DFT results

Crystal  Space group  measured  Theory  Result
perovskite lanthanum scandate  -  volume = 13.31 Å³/atom (diffraction)  r2SCAN  V/N 13.3 Å³ per atom
TmNiGa  Pnma  -  r2SCAN  bulk modulus 106 GPa